Computed values

ZnMgCo<sub>4</sub>La<sub>2</sub> (Amm2, No. 38) by HISS (remark: doubtful: it relaxed to a cell whose proportions differ from the given one's by over 8%) -> density of states within about 0.2 eV of the Fermi level 0.496 states/eV per atom, spin polarisation near the Fermi level -5.00 %, largest spin moment on one atom 2.018 μB
RhCu5 (Cmmm) by r²SCAN -> volume 12 Å³/atom
Hf3ScGe4Sb4 (P-1) by PET-OMat-S (machine-learned potential) -> shear modulus (Hill average) 53.36 GPa, Young's modulus (Hill average) 132.7 GPa, highest zone-centre vibration of the computed cell 227.7 cm⁻¹, energy relative to the I4mm order 2.663 meV/atom, Poisson's ratio (Hill average) 0.243, longitudinal speed of sound in a polycrystal 4.207 km/s
SrCaSn2O6 (P4/mmm) by r²SCAN -> median energy of the optical transitions 9.306 eV
Hf4NbCrN6 (Amm2) by HSE -> volume 11 Å³/atom
Al<sub>3</sub>Mn<sub>2</sub>Ir (P4/mmm, No. 123) by optPBE-vdW -> density of states within about 0.2 eV of the Fermi level 0.707 states/eV per atom, spin polarisation near the Fermi level -75.09 %, largest spin moment on one atom 1.808 μB, magnetocrystalline anisotropy (positive for an easy axis) 0.057 meV/atom, magnetocrystalline anisotropy per volume (positive for an easy axis) 0.692 MJ/m³, orbital moment of the most magnetic element 0.045 μB
AuCr<sub>3</sub> (Cmmm, No. 65) by GGA-PBEsol (remark: not the ground state; doubtful) -> energy of formation 0.3 eV/atom
Sn<sub>2</sub>AlPt<sub>9</sub> (P4/mmm, No. 123) by MACE-MPA-0 (machine-learned potential) -> volume 16 Å³/atom
PbInLuCl<sub>6</sub> (P312, No. 149) by GGA-PBEsol (remark: doubtful) -> mean electron mass 0.92 m_e
Cs<sub>3</sub>AsO<sub>4</sub> (Imm2, No. 44) by MACE-MPA-0+D3(BJ) (machine-learned potential) -> bulk modulus 25 GPa
In<sub>3</sub>Fe (P4<sub>2</sub>/mnm, No. 136) by GGA-PBEsol -> volume 20 Å³/atom
Pb3Hg2Se2Te3 (Immm) by OFR2 -> density of states within about 0.2 eV of the Fermi level 0.156 states/eV per atom
ordered RuGe<sub>0.5</sub>Si<sub>0.5</sub> (P2<sub>1</sub>, No. 4), (010) biaxial strain, ε = +2.4% by r2SCAN+rVV10 -> energy relative to the unstrained cell 13.14 meV/atom, mean in-plane stress, positive in tension 6.257 GPa
C<sub>6</sub>H<sub>9</sub>N<sub>5</sub>Pd (P-1, No. 2), 8 GPa by HSE06+D3(BJ) -> theoretical band gap 4.1 eV
FeAcLiH<sub>6</sub> (P3m1, No. 156), uniaxial strain ∥ [0001]: -1.5% by HSE -> volume 10 Å³/atom
TiAl3-type Pd<sub>3</sub>Ta, 10 GPa by r²SCAN -> change in volume -3.851 %
Mo<sub>4</sub>TaZr (Cmmm, No. 65) by HSE -> density of states within about 0.2 eV of the Fermi level 0.430 states/eV per atom
Al<sub>4</sub>RhRu<sub>2</sub> (R-3m, No. 166) by r²SCAN -> density 6.686 g/cm³, mean distance to the nearest neighbour 2.507 Å, lattice constant a 4.200 Å, lattice constant c 20.14 Å, mean distance from the Ru site to its 11 nearest neighbours 2.661 Å
IrCs<sub>2</sub>Cl<sub>2</sub>Br<sub>4</sub> (I4/mmm, No. 139) by SevenNet-0 (machine-learned potential) -> volume 36 Å³/atom
In<sub>8</sub>Cu<sub>2</sub>AuNi (I4/mmm, No. 139) by GGA-PBEsol -> shear modulus (Hill average) 32.71 GPa, Young's modulus (Hill average) 86.08 GPa, elastic constant C11 112.1 GPa, elastic constant C12 62.78 GPa, elastic constant C13 56.87 GPa, elastic constant C33 123.9 GPa
S (C2/c, No. 15), (100) biaxial strain, ε = +1.5% by r2SCAN+D3(BJ) -> hole mass (harmonic mean over directions) 1.753 m_e, energy relative to the unstrained cell 0.304 meV/atom, mean in-plane stress, positive in tension 0.168 GPa
Cu<sub>4</sub>GeTe<sub>5</sub> (R-3m, No. 166) by PET-OMat-S (machine-learned potential) -> elastic constant C44 36.17 GPa, Poisson's ratio (Hill average) 0.340, longitudinal speed of sound in a polycrystal 3.639 km/s, transverse speed of sound in a polycrystal 1.790 km/s, elastic Debye temperature 214.8 K
AlCr<sub>2</sub>ScO<sub>6</sub> (R3, No. 146) by PBEsol+U -> largest spin moment on one atom 2.925 μB
CdB<sub>2</sub>C<sub>8</sub>N<sub>8</sub> (P-3m1, No. 164) by PET-MAD-S 1.6+D3(BJ) (machine-learned potential) -> shear modulus (Hill average) 8.32 GPa, Young's modulus (Hill average) 21.19 GPa, elastic constant C11 31.30 GPa, elastic constant C12 11.31 GPa, elastic constant C13 7.29 GPa, elastic constant C33 26.54 GPa
Ni<sub>4</sub>Ta (R-3m, No. 166) by PET-OMat-S (machine-learned potential) -> volume 13 Å³/atom
AuSrSeF (P4/nmm, No. 129) by HSE -> theoretical band gap 1.2 eV
TaLiO<sub>3</sub> (P4/mbm, No. 127) by HSE06@PBE -> theoretical band gap 4.2 eV; vs observed: TaLiO3 (R3c): band gap = 4.64 eV (optical absorption edge)
Ba3ZrTi2O9 (Amm2), at 12 GPa by HSE -> theoretical band gap 3.7 eV
Co<sub>3</sub>Mo<sub>2</sub>Si<sub>4</sub> (Imm2, No. 44), (001) biaxial strain, ε = +3.6% by GGA-PBEsol -> density of states within about 0.2 eV of the Fermi level 0.743 states/eV per atom, energy relative to the unstrained cell 34.84 meV/atom, mean in-plane stress, positive in tension 11.11 GPa
Nb6Re7 (R-3m) by AM05 -> density of states within about 0.4 eV of the Fermi level 0.960 states/eV per atom
HgZn<sub>2</sub>Co<sub>3</sub>Zr<sub>3</sub> (Amm2, No. 38), ordered, space group Amm2, 33% unlike pairs by HSE -> density of states within about 0.4 eV of the Fermi level 0.433 states/eV per atom, spin polarisation near the Fermi level 17.14 %, largest spin moment on one atom 1.833 μB
Mo<sub>3</sub>NbTa<sub>2</sub> (I4/mmm, No. 139), (001) biaxial strain, ε = -1.5% by r²SCAN -> strain normal to the (001) plane 1.214 %